When CsCr3O8 (Pnma) is calculated with r²SCAN+U, with HSE06's ε∞, the static dielectric constant ε_0 is 7.7.
When Ba2VWO6 (Fm-3m) is calculated with r²SCAN+U, with HSE06's ε∞, the static dielectric constant ε_0 is 18.0.
We ran r²SCAN+U on V2W2O11 (P-1) and found that its static dielectric constant ε_0 is 65.4.
When Sm4Si2O7Te3 (I41/amd) is calculated with r²SCANh, the static dielectric constant ε_0 is 18.3.
We ran r²SCAN, with PBEsol+U's ε∞ on Ba3Sc2IrO9 (Immm) and found that its static dielectric constant ε_0 is 33.3.
When Cd8ZrTi7O24 (R3) is calculated with r²SCANh, the static dielectric constant ε_0 is 31.1.
When Gd2O3 (cubic anti-bixbyite, Ia-3) is measured, the static permittivity is 14. When Gd2O3 (C2/m) is calculated with r²SCAN, with HSE06's ε∞, the static dielectric constant ε_0 is 24.6.
We ran r²SCANh on BiScS3 (Pnma) and found that its static dielectric constant ε_0 is 41.2.
We ran r²SCAN+rVV10 on Y3Sn2SbTe8 (C2/m) and found that its static dielectric constant ε_0 is 40.4.
We ran r²SCANh on MgAl2GeAs4 (I-4) and found that its static dielectric constant ε_0 is 10.9.
We ran r²SCAN+U on Li15Cu9Ti8Ge4O36 (P-1) and found that its static dielectric constant ε_0 is 17.8.
When Li2Zr3Pt2AuIn3 (I-4m2) is calculated with HSEsol, the static dielectric constant ε_0 is 22.7.
When In3S2 (C2/m) is calculated with r²SCAN, the static dielectric constant ε_0 is 21.5.
In experiments on BN (F-43m), the static permittivity is 7.1 (300 K, infrared reflectivity). We ran r²SCAN on c-BN and found that its static dielectric constant ε_0 is 6.9.
When Cu2GaAlO4 (P-3m1) is calculated with r²SCAN, the static dielectric constant ε_0 is 9.4.
Experimentally, MgSiN2 (Pna21) has a static permittivity of 9.5 (powder). We ran r²SCANh on orthorhombic MgSiN2 and found that its static dielectric constant ε_0 is 8.2.
We ran B3LYP on NaScTi15O32 (Pmm2) and found that its static dielectric constant ε_0 is 24.8.
When Cd4Se3S (Pmn21) is calculated with HSEsol, the static dielectric constant ε_0 is 9.0.
When TiO2 (Pbca) is measured, the static permittivity is 80 (brookite, natural mineral sample). When TiO2-OI (Pbca) is calculated with r²SCANh, the static dielectric constant ε_0 is 30.0.
We ran r²SCAN on Li2O2 (P-6) and found that its static dielectric constant ε_0 is 9.2.
When Na3PO4 (I-42m) is calculated with r²SCAN, the static dielectric constant ε_0 is 4.8.
We ran HSEsol on Ga3AlP4 (Pmn21) and found that its static dielectric constant ε_0 is 10.5.
When SrTa2N4 (P21) is calculated with HSE, the static dielectric constant ε_0 is 12.6.
When Cu2MgO3 (Pmmn) is calculated with r²SCAN+U+rVV10, with HSE06's ε∞, the static dielectric constant ε_0 is 11.0.
Experiment gives GaP (F-43m) a static permittivity of 11.1 (zincblende, 300 K). When GaP is calculated with HSE06+D3, the static dielectric constant ε_0 is 10.7.
When SrLa2O4 (I-42d) is calculated with r²SCAN, the static dielectric constant ε_0 is 33.7.
We ran r²SCAN on BeZr6Cl12 (R-3) and found that its static dielectric constant ε_0 is 6.8.
When In2W3O12 (Pbcn) is calculated with r²SCAN, the static dielectric constant ε_0 is 5.7.
When LiNb3O8 (P21/c) is measured, the static permittivity is 34 (ceramic, at microwave frequency). When LiNb3O8 (P21/c) is calculated with r²SCANh, the static dielectric constant ε_0 is 33.6.
When MoO(OH) (R3m) is calculated with r²SCAN+U, with HSE06's ε∞, the static dielectric constant ε_0 is 8.7.
We ran r²SCAN+rVV10 on K2Mg3Te4 (P1) and found that its static dielectric constant ε_0 is 8.8.
When TlInSe2 (Fd-3m) is calculated with r²SCAN, the static dielectric constant ε_0 is 35.9.